{"compound": "CoCu₂O₃ (cobalt copper oxide)", "space_group": "Cmmm", "measured": "CoCu2O3 (Pmmn): band gap = 1.34 eV (nanostructure, diffuse reflectance)", "method": "r2SCAN", "remark": "not the ground state", "calculated energy band gap [eV]": 0.00}
{"compound": "ZrTi₃O₈ (zirconium titanium oxide)", "space_group": "Pm", "system": "uniaxial [010] strain of -2.4%", "method": "SG4", "calculated energy band gap [eV]": 2.70}